IrO₂ (P4₂/mnm, No. 136) | GGA-PBE | volume 10.8 Å³ per atom [expt.: volume = 10.68 Å³/atom (diffraction)]
Zn2CdGa2GeO8 (Cm) | SevenNet-0 (machine-learned potential) | formation energy -1.53 eV per atom
(010)-oriented MnP-type PdGe surface (Pnma, No. 62), 5.4 Å film | GGA-PBE | density of states within about 0.4 eV of the Fermi level 0.445 states/eV per atom
PbSb2O6-type SrSb2O6 (P-31m), neutral Sr interstitial, 27-atom cell | HSE06@PBE | calculated widest gap near the Fermi level 2.328 eV | calculated gap between filled and empty levels 2.109 eV [expt.: undoped SrSb2O6 (P-31m): band gap = 5.0 eV (powder, optical)]
PtNi3Al4 (P4/mmm), (110) surface, 10.2 Å film | DFT-LDA | work function 4.81 eV
Pt₃Ni₅Si₈ (Cm, No. 8), neutral Ni vacancy defect (VNi) (site 4 of 4), 32-atom cell | GGA-PBE | density of states within about 0.4 eV of the Fermi level 0.301 states/eV per atom
Sn₂Pt₂S₄TeSe₃, 2D form | GGA-PBEsol (remark: doubtful) | ionization potential 5.20 eV
Lu2InAl2As (Amm2), (010) surface, 4.2 Å film | PBE+D3 (remark: doubtful: it includes the strain energy of another functional's geometry) | surface energy 1.24 J/m²
SnGe₃TeSe₃ (Pm, No. 6) | HSE03 | calculated band gap 0.92 eV
Ga₄Se₃S (P3m1, No. 156), neutral Ga-on-Se antisite (GaSe) (site 1 of 3), 32-atom cell | HSE (remark: doubtful) | net spin moment of the cell 0.000 μB | largest spin moment on one atom 0.000 μB
GeS, 2D form | GGA-PBE | calculated band gap 1.66 eV
(112̄0)-oriented ZnSiPAs surface (R3m, No. 160), 3.8 Å film | WC | electron affinity 4.24 eV
β-Si3N4 (P63/m), (0001) surface, 4.4 Å film | r²SCAN | electron affinity 4.39 eV [expt.: Si3N4 (amorphous): electron affinity = 2.1 eV]
InS (P63/mmc), sheet, 1 layer | GGA-PBEsol | ionization potential 6.42 eV
NbSe₂ (R3̄m, No. 166), 2D form, 3 layers | PBE+D3(BJ) | density of states within about 0.2 eV of the Fermi level 0.591 states/eV per atom
MnFePBr (Pmm2, No. 25), 2D form, 1 layer | rVV10 | net magnetic moment 0.99 μB per atom
Ti4O5 (I4/m), (100) surface, 10.0 Å film | DFT-LDA (remark: doubtful: it includes the strain energy of another functional's geometry) | surface energy 1.81 J/m²
InBi (P4/nmm, No. 129) | GGA-PBEsol (remark: doubtful) | mean Fermi velocity 6.643 10⁵ m/s
(110)-oriented rock-salt LaSe surface (Fm3̄m, No. 225), 6.3 Å film | GGA-PBE (remark: doubtful: it includes the strain energy of another functional's geometry) | surface energy 0.80 J/m²
(110)-oriented FeCo₂Pt surface (Pmmm, No. 47), 8.4 Å film | r²SCAN | net magnetic moment 1.78 μB per atom
SnGeSi₂O₈ (Cmm2, No. 35) | GGA-PBEsol | static dielectric constant 14.3
SrPd₂As₂ (P2/m, No. 10), Pt incorporated on the Pd sublattice (PtPd), 1 in 12 | r²SCAN | density of states within about 0.4 eV of the Fermi level 0.354 states/eV per atom
(110)-oriented SnGe surface (F4̄3m, No. 216), 8.6 Å film, hydrogen-capped | GGA-PBEsol | calculated band gap 0.69 eV
Co₂Cu (P2/m, No. 10) | PET-OMat-S (machine-learned potential) | bulk modulus 177 GPa